According to DD-RSH-CAM, rhombohedral AlNaS2 (R-3m) has a calculated band-gap energy of 4.25 eV.
At the HSE06 hybrid DFT level, Ag3TeI (R3) shows a calculated band-gap energy of 1.63 eV.
According to HSE06 hybrid DFT, monoclinic KO8S2Y (C2/m) has a calculated band-gap energy of 7.33 eV.
According to HSE06 hybrid DFT, trigonal Hf2S6Si (P-31m) has a calculated band-gap energy of 1.17 eV.
According to r²SCAN+rVV10, trigonal EuO3P (P-3m1) has a calculated band-gap energy of 1.11 eV.
According to r²SCAN+rVV10, tetragonal Bi2Cl3O4Tl3 (P4/mmm) has a calculated band-gap energy of 1.87 eV.
At the HSE06 hybrid DFT level, trigonal Sb2Se6SnTl2 (P-3) shows a calculated band-gap energy of 1.09 eV.
According to r²SCAN+rVV10, rhombohedral Cl3LiSn (R3c) has a calculated band-gap energy of 3.99 eV.
At the r2SCAN meta-GGA level, tetragonal Fe2LiP2 (I4/mmm) shows a calculated band-gap energy of 0.00 eV.
In the lab, F2Pb (Fm-3m) shows a band gap of 5.84 eV (298 K, reflectance). According to PBE0, cotunnite F2Pb has a calculated band-gap energy of 6.39 eV.
At the GW (G0W0@r²SCAN) level, Ti2SnS5 (P21/m) (start: r²SCAN) shows a calculated band-gap energy of 1.08 eV.
According to r2SCAN meta-GGA, monoclinic AlCu3Li2O6 (C2/m) has a calculated band-gap energy of 0.50 eV.